{"compound": "Rb2MgCl2I2", "space_group": "I4/mmm", "system": "(100) surface, 10.2 Å film", "method": "PBEsol", "EA [eV]": 2.15}
{"compound": "ZrTi2PdNi3P4", "space_group": "Pm", "method": "HSE06", "DOS near E_F (about ±0.4 eV) [states/eV per atom]": 0.223}
{"compound": "2H-MoSe2", "system": "molybdenum-site vanadium, 12.5% V", "method": "rVV10", "remark": "doubtful: the moment doesn't fit the electron count, so bands are partly filled on this k-mesh", "calculated largest gap near E_F [eV]": 0.581, "calculated gap between the highest occupied and lowest unoccupied levels [eV]": 0.000, "measured": "undoped MoSe2 (2H, P63/mmc): band gap 1.16 eV (single crystal, 300 K, FTIR transmission)"}
{"compound": "Pb2SnS3", "space_group": "Immm", "system": "(001) face, 12.4 Å film", "method": "HSE12s", "ionization potential (IP) [eV]": 4.22}
{"compound": "LaCuNiGe2", "space_group": "I-4m2", "system": "(100) face, 6.3 Å film", "method": "WC", "work function φ [eV]": 3.63}
{"compound": "cubic perovskite SrSiO3", "system": "strontium-site zirconium, 1 in 8", "method": "PBEsol", "energy of substitution [eV]": 4.58}
{"compound": "MgCd2ZnSe4", "space_group": "P3m1", "system": "(11-20) surface, 8.4 Å film", "method": "HISS", "remark": "doubtful: it includes the strain energy of another functional's geometry", "surface energy [J/m²]": 0.34}
{"compound": "Ca2CdI6", "space_group": "P-31m", "system": "sheet, 1 layer", "method": "HSE06+D3", "cleavage energy E_cl [J/m²]": 0.12}
{"compound": "CaLaAgSi3", "space_group": "Fmmm", "system": "silicon-site antimony (site 1 of 2), 1 in 12", "method": "HSE06", "DOS near E_F (about ±0.4 eV) [states/eV per atom]": 0.312}
{"compound": "PbS2", "system": "(010) surface slab, about 10 Å thick, with Sn for the outermost Pb", "method": "N12-SX", "calculated E_g^dir [eV]": 1.141}
{"compound": "ordered Cs0.5Rb0.25K0.25CdP", "space_group": "C2/m", "method": "PBEsol", "E_form [eV/atom]": -0.33}
{"compound": "Sr2NiCuP2", "space_group": "P-6m2", "system": "neutral phosphorus self-interstitial, 24-atom cell", "method": "r2SCAN", "DOS near E_F (about ±0.4 eV) [states/eV per atom]": 0.281}